According to r²SCAN, NaZnP (sodium zinc phosphide) (P4/nmm) has an enthalpy of formation of -0.53 eV atom⁻¹.
At the r²SCAN+rVV10 level, CuTe (copper telluride) (P4/nmm) shows a mean atomic volume of 22.7 A^3/atom. Measurements on CuTe (Pmmn) find a volume of 21.37 Å³/atom (diffraction).
According to r²SCAN+rVV10, CsAu3SnSi2Te6 (P3) has an enthalpy of formation of -0.24 eV atom⁻¹.
At the G0W0 from r²SCAN (with r²SCAN's spin-orbit coupling added) level, BaGeTeO6 (P312) shows a computed direct QP gap minus fundamental QP gap (G_0W_0, SOC included) of 0.17 eV.
At the r²SCAN level, Cd2Te3O8 (C2) shows a mean atomic volume of 18.6 A^3/atom.
At the r²SCAN level, AgGaSeS (Cc) shows an enthalpy of formation of -0.58 eV atom⁻¹.
According to r²SCAN, BeSiO3 (Aem2) has a bulk modulus K of 92 GPa.
According to HSE06, TlGa3Al4I16 (thallium gallium aluminum iodide) (P1) has a computed E_g of 3.73 eV.
According to AMSET, without screening, in r²SCAN with spin-orbit coupling, In2Al2GeTe4 (C2) (temperature: 600, carriers: electrons, doping: 19) has a S (AMSET, n_e = 10¹⁹ cm⁻³, T = 600 K) of -448 μV K⁻¹.
At the strained cells' stresses (r²SCAN) level, GaN (gallium nitride) shows a longitudinal modulus used as AMSET input of 349 GPa.
At the r²SCAN+rVV10 level, Cu2B3N3I2 (P321) shows an enthalpy of formation of -0.89 eV atom⁻¹.
At the perturbation theory (r²SCAN) level, Sc3Au3Sb4 (scandium gold antimonide) (I-43d) (temperature: 600, bands: hse06, carriers: holes, doping: 19) shows an AMSET input high-frequency relative permittivity of 27.8.
At the r²SCAN level, NaBeP (sodium beryllium phosphide) (P4/nmm) shows a computed E_g of 1.94 eV.
At the r²SCAN level, Cs2LiBiO3 (cesium lithium bismuth oxide) (P2_13) (temperature: 300) shows a LTC in the direction of easiest heat flow at 300 K from the phonon Boltzmann equation at the r2SCAN level of 0.81 W/mK, a κ_L (avg., isotopically pure, 300 K, r2SCAN-BTE) of 0.81 W/mK, a fractional four-phonon contribution to the inverse lifetime of heat-carrying phonons at 300 K from Boltzmann transport theory at the r2SCAN level of 13.0 %, a κ-weighted median phonon MFP (r2SCAN, BTE, 300 K) of 24.3 nm, a κ_L along a at 300 K (BTE, r2SCAN) of 0.81 W/mK and a lattice thermal conductivity along the b axis at 300 K (BTE, r2SCAN) of 0.81 W/mK.
According to r²SCAN, ScAsS (P4/nmm) has a net magnetization of 0.00 μB/atom.
According to r²SCAN, AgSi4As3 (P-43m) has a bulk modulus K of 65 GPa.